DFT results

When TaC (fcc, Fm-3m) is measured, the density is 14.5 g/cm³. tantalum carbide [P6_3mc, #186] (P63mc (form 2) before relaxation) was studied in PBEsol, where its crystal density equals 11.69 g/cm³, its average nearest-neighbor distance equals 2.063 Å, its a-axis lattice constant equals 3.396 Å, its unit-cell parameter c equals 10.98 Å and its shortest interatomic distance involving Ta equals 2.054 Å.
Within PBEsol, HfMoNbO8Zr [P2, #3] is found to have a crystal density of 6.037 g/cm³, an average nearest-neighbor distance of 2.015 Å, an a-axis lattice constant of 5.648 Å, a b of 5.645 Å, a unit-cell parameter c of 5.783 Å and a lattice angle β of the conventional cell of 118.9 deg.
Within r2SCAN+rVV10, BInP2 [P-3m1, #164] is found to have a crystal density of 4.605 g/cm³, an average nearest-neighbor distance of 2.360 Å, an a-axis lattice constant of 3.162 Å, a unit-cell parameter c of 15.62 Å and an average distance from the In site to its 6 nearest neighbors of 3.057 Å.
Ca2F3N3Ru2 [Fmm2, #42] was studied in PBE, where its crystal density equals 3.513 g/cm³, its average nearest-neighbor distance equals 2.006 Å, its a-axis lattice constant equals 7.536 Å, its b equals 13.06 Å, its unit-cell parameter c equals 7.322 Å and its average distance from the Ca site to its 2 nearest neighbors equals 2.237 Å.
Within r2SCAN, BiCa2O6Ta [P4/mmm, #123] is found to have a crystal density of 6.301 g/cm³, an average nearest-neighbor distance of 2.212 Å, an a-axis lattice constant of 4.212 Å, a unit-cell parameter c of 8.410 Å and an average distance from the Ca site to its 12 nearest neighbors of 2.981 Å.
Within LDA, AlBi2O6Ti [I4/m, #87] is found to have a crystal density of 8.809 g/cm³, an average nearest-neighbor distance of 2.017 Å, an a-axis lattice constant of 5.327 Å, a unit-cell parameter c of 7.821 Å and an average distance from the Ti site to its 6 nearest neighbors of 1.968 Å.
Within PBE, SrSnNbTiO6 [F-43m] is found to have a crystal density of 5.727 g/cm³, an average nearest-neighbor distance of 2.162 Å, an a-axis lattice constant of 8.010 Å and an average distance from the Nb site to its 6 nearest neighbors of 2.014 Å.
Within LDA, AlN3ScY [Imm2, #44] is found to have a crystal density of 5.012 g/cm³, an average nearest-neighbor distance of 2.138 Å, an a-axis lattice constant of 3.120 Å, a b of 4.595 Å, a unit-cell parameter c of 9.376 Å and an average distance from the Al site to its 6 nearest neighbors of 2.173 Å.
In experiments on Bi2BrGdO4 (P4/mmm), a = 3.896, c = 9.172 Å (diffraction). Within PBE, Bi2BrGdO4 [P4/mmm, #123] is found to have a crystal density of 8.192 g/cm³, an average nearest-neighbor distance of 2.440 Å, an a-axis lattice constant of 3.940 Å, a unit-cell parameter c of 9.390 Å and an average distance from the Gd site to its 8 nearest neighbors of 2.427 Å.
In experiments on Ti (P63/mmc), the density is 4.5 g/cm³ (wire). In experiments on Ti (fcc, Fm-3m), a = 4.116 Å (film, nanostructure, nanocrystalline, ECR plasma sputtered on NaCl, X-ray and electron diffraction). Ti [Fm-3m] was studied in r2SCAN, where its crystal density equals 4.577 g/cm³, its average nearest-neighbor distance equals 2.907 Å, its a-axis lattice constant equals 4.111 Å and its average distance from the Ti site to its 12 nearest neighbors equals 2.907 Å.
Experimentally, NbO4Sb (stibiocolumbite, Pna21) has a density of 5.728 g/cm³ (calculated from X-ray cell). NbO4Sb [Cmmm, #65] was studied in PBEsol, where its crystal density equals 5.825 g/cm³, its average nearest-neighbor distance equals 2.026 Å, its a-axis lattice constant equals 7.013 Å, its b equals 7.125 Å, its unit-cell parameter c equals 3.180 Å and its average distance from the Sb site to its 6 nearest neighbors equals 2.243 Å.
Lu2Ru3Si5 [Ibam, #72] was studied in PBE, where its crystal density equals 8.228 g/cm³, its average nearest-neighbor distance equals 2.500 Å, its a-axis lattice constant equals 9.540 Å, its b equals 12.13 Å, its unit-cell parameter c equals 5.536 Å and its mean first-shell distance at the Ru site equals 2.462 Å.
Within PBEsol, O5Sn2Sr2Te [I422, #97] (external pressure of 2 GPa) is found to have a crystal density of 6.383 g/cm³.
TaNb3As2N2 [Pmm2] was studied in r2SCAN, where its crystal density equals 9.345 g/cm³, its average nearest-neighbor distance equals 2.399 Å, its a-axis lattice constant equals 3.124 Å, its b equals 3.161 Å, its unit-cell parameter c equals 11.47 Å and its average distance from the N site to its 6 nearest neighbors equals 2.341 Å.
Within PBE, Ga6InN8Sc [P-42m, #111] is found to have a crystal density of 5.670 g/cm³, an average nearest-neighbor distance of 2.003 Å, an a-axis lattice constant of 4.660 Å, a unit-cell parameter c of 9.309 Å and an average distance from the Sc site to its 4 nearest neighbors of 2.076 Å.
Experiment gives SrTiO3 (Pm-3m) a density of 5.13 g/cm³ (isometric, single crystal) and a = 3.9 Å (cubic). Within LDA, cubic strontium titanate is found to have a crystal density of 5.334 g/cm³, an average nearest-neighbor distance of 2.085 Å, an a-axis lattice constant of 3.851 Å and an average distance from the Sr site to its 12 nearest neighbors of 2.723 Å.
Within PBE+D3(BJ), K2Al2SSe3 [P3m1] is found to have a crystal density of 3.073 g/cm³, an average nearest-neighbor distance of 2.458 Å, an a-axis lattice constant of 4.002 Å, a unit-cell parameter c of 15.63 Å and an average distance from the K site to its 4 nearest neighbors of 3.108 Å.
Measurements on WS2 (P63/mmc) find a density of 7.5 g/cm³ (hexagonal, 298 K) and a = 3.154 Å (2H). Within rev-vdW-DF2, 2H-WS2 [P63/mmc] is found to have a crystal density of 7.634 g/cm³, an average nearest-neighbor distance of 2.416 Å, an a-axis lattice constant of 3.170 Å, a unit-cell parameter c of 12.39 Å and an average distance from the S site to its 3 nearest neighbors of 2.416 Å.
In the lab, AlBiO3 (R3c) shows a density of 8.201 g/cm³ (perovskite, from unit-cell volume) and a = 5.375, c = 13.391 Å (powder). rhombohedral AlBiO3 was studied in PBEsol, where its crystal density equals 8.573 g/cm³, its average nearest-neighbor distance equals 1.974 Å, its a-axis lattice constant equals 5.363 Å, its unit-cell parameter c equals 13.25 Å and its average distance from the Al site to its 6 nearest neighbors equals 1.923 Å.
AlIn2P2Sb [P3m1, #156] was studied in r2SCAN, where its crystal density equals 4.551 g/cm³, its average nearest-neighbor distance equals 2.554 Å, its a-axis lattice constant equals 4.209 Å, its unit-cell parameter c equals 10.47 Å and its average distance from the P site to its 4 nearest neighbors equals 2.547 Å.
Ba2BiNbO6 [Fm-3m] was studied in PBE, where its crystal density equals 6.862 g/cm³, its average nearest-neighbor distance equals 2.245 Å, its a-axis lattice constant equals 8.667 Å and its average distance from the Bi site to its 6 nearest neighbors equals 2.336 Å.
Within PBEsol, Hg3PSb [Pmm2] is found to have a crystal density of 9.326 g/cm³, an average nearest-neighbor distance of 2.718 Å, an a-axis lattice constant of 4.347 Å, a b of 4.546 Å, a unit-cell parameter c of 6.798 Å and a mean first-shell distance at the Hg site of 2.986 Å.
AlIn2GaO6 [P-6m2] was studied in PBE, where its crystal density equals 6.041 g/cm³, its average nearest-neighbor distance equals 1.984 Å, its a-axis lattice constant equals 3.327 Å, its unit-cell parameter c equals 12.11 Å and its average distance from the Al site to its 5 nearest neighbors equals 1.908 Å.
N2NbTa [Cm, #8] was studied in r2SCAN, where its crystal density equals 11.55 g/cm³, its average nearest-neighbor distance equals 2.212 Å, its a-axis lattice constant equals 10.68 Å, its b equals 2.905 Å, its unit-cell parameter c equals 5.812 Å and its lattice angle β of the conventional cell equals 105.8 deg.